r²SCAN gives LiCu2O2 (Pnma) a volume of 10.0 Å³/atom. r2SCAN+rVV10 gives YAsO (P4/nmm) a bulk modulus of 119 GPa. r²SCAN predicts that KWSbO6 (Ima2) has a bulk modulus of 99 GPa. r²SCAN gives ZnSb2O6 (P42/mnm) a shear modulus of 96 GPa and a Young's modulus of 249 GPa. r2SCAN+rVV10 gives ordered Hg0.5Cd0.5Te0.5S0.5 (R3m) a bulk modulus of 50 GPa. r²SCAN gives Ti3Se (Cmcm) a volume of 16.3 Å³/atom. r²SCAN gives D022 tantalum trialuminide (I4/mmm) a density of 6.95 g/cm³, an energy above competing phases of -119 meV/atom, a cohesive energy of 5.05 eV/atom and a states at Fermi level of 0.16 per eV per atom. When it is measured, the density is 6.889 g/cm³ (X-ray) and the cohesive energy is 4.79 eV per atom (DO22, derived from heat of formation). r2SCAN+rVV10 gives SrMg2P2 (P-3m1) a net magnetic moment of 0.00 μB/atom. r²SCAN predicts that the (01-12) surface of PdRhO2 (R-3m) has a work function of 4.74 eV. r²SCAN gives the (110) surface of GeSi7 (P1) (remark: may be polar) a surface energy of 1.61 J/m2. r²SCAN predicts that ordered Sr0.5Ca0.5Te (R-3m) has a volume of 35.0 Å³/atom. r²SCAN predicts that Sr3Fe2O7 (Cmcm) has a volume of 12.3 Å³/atom. When Sr3Fe2O7 (P4/mmm) is measured, the volume is 12.60 Å³/atom (diffraction). r2SCAN+rVV10 gives KMgPO4·H2O (Pc) a formation energy of -2.27 eV/atom. r²SCAN gives the (001) face of Fe3Co (P4/mmm) a surface energy of 2.76 J/m2. HSE predicts that Ba2Sr(BO3)2 (C2/m) has a theoretical band gap of 5.33 eV. HSE predicts that ZrGeO4 (I41/a) has a Young's modulus in HSE06 of 260 GPa, a shear modulus of 99 GPa, a bulk modulus of 231 GPa, a shear modulus of the softest plane and direction of 79.7 GPa and a minimum thermal conductivity of 1.847 W/(m K). In experiments on it, the bulk modulus is 238 GPa (high-pressure angle-dispersive powder X-ray diffraction).